Computed values

Task: estimate the DFT (PBE) result for orthorhombic InMo2Zr2Te8 [Imm2].
Answer: cell parameter a 7.814 Å, unit cell dimension b 8.349 Å, c lattice constant 11.57 Å, calculated density 6.644 g cm⁻³, avg. NN distance rNN 2.765 Å and minimum first-shell coordination distance d_min of Mo 2.697 Å

Task: estimate the PBE+D3(BJ) result for orthorhombic InAuH4 [Cmmm] (at 4.5 GPa).
Answer: cell parameter a 6.280 Å, unit cell dimension b 6.325 Å, c lattice constant 3.170 Å, calculated density 8.329 g cm⁻³, avg. NN distance rNN 1.851 Å and mean bond length between the In site and its 6 nearest neighbours 2.091 Å

Q: What does DFT (PBEsol) give for rhombohedral TiMg2SiO6 [R3] (-2.4% uniaxial strain along [0001])?
A: The cell parameter a is 4.943 Å, the c lattice constant is 13.24 Å, the calculated density is 3.922 g cm⁻³, the avg. NN distance rNN is 1.852 Å, the minimum first-shell coordination distance d_min of Ti is 1.885 Å and the longest Ti bond length in the first coordination shell is 2.051 Å.

Q: What does r2SCAN+D3(BJ) give for trigonal Mo2W2S5Se3 [P3m1] (+3.6% biaxial strain in the (0001) plane)?
A: The cell parameter a is 3.331 Å, the c lattice constant is 24.90 Å, the calculated density is 6.640 g cm⁻³, the avg. NN distance rNN is 2.462 Å, the minimum first-shell coordination distance d_min of S is 2.432 Å and the longest S bond length in the first coordination shell is 2.443 Å.

In the lab, unstrained FeBiO3 (R3c) shows a density of 8.31 g/cm³ (polycrystal, pycnometer).
Q: What does rev-vdW-DF2 give for super-tetragonal FeBiO3 (+4.5% biaxial strain in the (001) plane)?
A: The cell parameter a is 3.882 Å, the c lattice constant is 4.404 Å, the calculated density is 7.828 g cm⁻³, the avg. NN distance rNN is 2.011 Å, the minimum first-shell coordination distance d_min of Fe is 1.844 Å and the longest Fe bond length in the first coordination shell is 2.008 Å.

Task: estimate the DFT (PBEsol) result for cubic BiAlPb2O6 [Fm-3m] (at 4 GPa).
Answer: cell parameter a 7.922 Å, calculated density 9.970 g cm⁻³ and avg. NN distance rNN 2.091 Å

Experiment gives unstrained LiTaO3 (R3c) a = 5.153, c = 13.781 Å (diffraction) and a density of 7.454 g/cm³.
Q: What does DFT (PBEsol) give for ferroelectric LiTaO3 [R3c] (-2.4% biaxial strain in the (11-20) plane)?
A: The cell parameter a is 5.054 Å, the c lattice constant is 13.41 Å, the calculated density is 7.778 g cm⁻³, the avg. NN distance rNN is 1.918 Å, the minimum first-shell coordination distance d_min of O is 1.896 Å and the longest O bond length in the first coordination shell is 2.279 Å.

Q: What does DFT (PBEsol) give for orthorhombic NiPtCo [Imm2] (+1.5% uniaxial strain along [100])?
A: The cell parameter a is 2.661 Å, the unit cell dimension b is 3.544 Å, the c lattice constant is 7.750 Å, the calculated density is 14.21 g cm⁻³, the avg. NN distance rNN is 2.531 Å and the minimum first-shell coordination distance d_min of Ni is 2.527 Å.

Task: estimate the DFT (PBEsol) result for Ba2TiHfO6 [Fm-3m] (at 8 GPa).
Answer: cell parameter a 8.032 Å, calculated density 7.653 g cm⁻³, avg. NN distance rNN 2.142 Å and mean bond length between the Hf site and its 6 nearest neighbours 2.062 Å

Experimentally, WTe2 (orthorhombic, Pmn21) has a density of 9.43 g/cm³ (298 K).
Task: estimate the rVV10 result for 2H-WTe2 [P6_3/mmc].
Answer: cell parameter a 3.606 Å, c lattice constant 14.29 Å, calculated density 9.060 g cm⁻³ and avg. NN distance rNN 2.774 Å

Q: What does r2SCAN meta-GGA give for a free-standing 2D crystal of ScTeCl (+1% uniaxial strain along a shortest lattice vector)?
A: The cell parameter a is 4.524 Å, the avg. NN distance rNN is 2.455 Å, the distance between the outermost atomic planes is 5.951 Å, the minimum first-shell coordination distance d_min of Sc is 2.265 Å, the longest Sc bond length in the first coordination shell is 2.265 Å and the transverse in-plane strain ε_trans is -0.671 %.

Task: estimate the r2SCAN meta-GGA result for trigonal InSc2N3 [P-3m1] (+1% uniaxial strain along [0001]).
Answer: cell parameter a 3.226 Å, c lattice constant 7.899 Å, calculated density 5.754 g cm⁻³, avg. NN distance rNN 2.265 Å, minimum first-shell coordination distance d_min of Sc 2.248 Å and longest Sc bond length in the first coordination shell 2.276 Å

Task: estimate the DFT (PBE) result for orthorhombic SnSi4C5 [Imm2] (-4.5% biaxial strain in the (001) plane).
Answer: cell parameter a 3.041 Å, unit cell dimension b 15.28 Å, c lattice constant 4.653 Å, calculated density 4.473 g cm⁻³, avg. NN distance rNN 1.878 Å and minimum first-shell coordination distance d_min of Sn 2.093 Å

Q: What does DFT (PBEsol) give for AgIn [P-6m2] (-2% biaxial strain in the (11-20) plane)?
A: The cell parameter a is 3.167 Å, the c lattice constant is 4.432 Å, the calculated density is 9.376 g cm⁻³, the avg. NN distance rNN is 2.879 Å, the minimum first-shell coordination distance d_min of Ag is 2.879 Å and the longest Ag bond length in the first coordination shell is 3.287 Å.

Q: What does PBE+D3(BJ) give for AgAlOSe [Pmm2] (at 0.5 GPa)?
A: The cell parameter a is 2.899 Å, the unit cell dimension b is 5.164 Å, the c lattice constant is 6.218 Å, the calculated density is 4.100 g cm⁻³, the avg. NN distance rNN is 2.163 Å and the minimum first-shell coordination distance d_min of Ag is 2.612 Å.

Experimentally, TaAlO4 (Pbcn) has a = 4.473, b = 11.308, c = 4.775 Å (diffraction, on the paper's own axes). Experimentally, unstrained TaAlO4 (alumotantite, Pbcn) has a density of 7.47 g/cm³.
Q: What does DFT (PBEsol) give for alumotantite (TaAlO4) (-0.5% biaxial strain in the (001) plane)?
A: The cell parameter a is 4.452 Å, the unit cell dimension b is 11.24 Å, the c lattice constant is 4.788 Å, the calculated density is 7.538 g cm⁻³, the avg. NN distance rNN is 1.889 Å and the minimum first-shell coordination distance d_min of Al is 1.878 Å.

Task: estimate the DFT-LDA result for tetragonal SnHf2SiO8 [I-4m2] (+2% biaxial strain in the (001) plane).
Answer: cell parameter a 6.764 Å, c lattice constant 6.246 Å, calculated density 7.343 g cm⁻³, avg. NN distance rNN 1.838 Å, minimum first-shell coordination distance d_min of Hf 2.071 Å and out-of-plane strain ε⊥ for the (001) orientation -1.222 %

Q: What does DFT (PBEsol) give for tetragonal PtRh [P4/mmm] (-1.6% biaxial strain in the (110) plane)?
A: The cell parameter a is 2.725 Å, the c lattice constant is 3.781 Å, the calculated density is 17.63 g cm⁻³, the avg. NN distance rNN is 2.676 Å, the minimum first-shell coordination distance d_min of Rh is 2.676 Å and the longest Rh bond length in the first coordination shell is 2.725 Å.

Experimentally, SnCo2Ti (Fm-3m) has a = 6.066 Å (L2_1 Heusler, 300 K) and a density of 8.49 g/cm³ (AlCu2Mn type, X-ray density).
Q: What does DFT (PBE) give for Heusler SnCo2Ti?
A: The cell parameter a is 6.089 Å, the calculated density is 8.370 g cm⁻³ and the avg. NN distance rNN is 2.637 Å.

Q: What does PBE+U give for monoclinic Fe2Li7KO6 [C2/m]?
A: The cell parameter a is 10.22 Å, the unit cell dimension b is 3.610 Å, the c lattice constant is 10.18 Å and the lattice angle β of the conventional cell is 92.10 °.

Q: What does DFT (PBEsol) give for orthorhombic Ta3CN2 [Imm2] (+1% biaxial strain in the (001) plane)?
A: The cell parameter a is 5.878 Å, the unit cell dimension b is 9.098 Å, the c lattice constant is 5.221 Å, the calculated density is 13.87 g cm⁻³, the avg. NN distance rNN is 2.090 Å and the minimum first-shell coordination distance d_min of C is 2.075 Å.

Q: What does r2SCAN meta-GGA give for rhombohedral GaScY2N4 [R-3m] (-4.5% uniaxial strain along [1-100])?
A: The cell parameter a is 3.222 Å, the c lattice constant is 31.99 Å, the calculated density is 5.840 g cm⁻³, the avg. NN distance rNN is 2.162 Å, the minimum first-shell coordination distance d_min of Y is 2.299 Å and the longest Y bond length in the first coordination shell is 2.406 Å.

As measured, unstrained WSi2 (I4/mmm) has a density of 9.8 g/cm³. As measured, unstrained WSi2 (tetragonal, I4/mmm) has a = 3.21, c = 7.88 Å.
Q: What does DFT (PBEsol) give for tetragonal WSi2 [I4/mmm] (-1% biaxial strain in the (001) plane)?
A: The cell parameter a is 3.172 Å, the c lattice constant is 7.851 Å, the calculated density is 10.09 g cm⁻³, the avg. NN distance rNN is 2.594 Å, the minimum first-shell coordination distance d_min of W is 2.594 Å and the longest W bond length in the first coordination shell is 2.623 Å.

Experiment gives CsBr (phase not stated) at ambient pressure a density of 4.44 g/cm³ (cubic). Experiment gives CsBr (β, rock-salt, Fm-3m) at ambient pressure a = 7.23 Å.
Q: What does DFT (PBEsol) give for rock salt CsBr (at 1 GPa)?
A: The cell parameter a is 7.034 Å, the calculated density is 4.062 g cm⁻³, the avg. NN distance rNN is 3.517 Å, the minimum first-shell coordination distance d_min of Cs is 3.517 Å, the longest Cs bond length in the first coordination shell is 3.517 Å and the volume change is -6.437 %.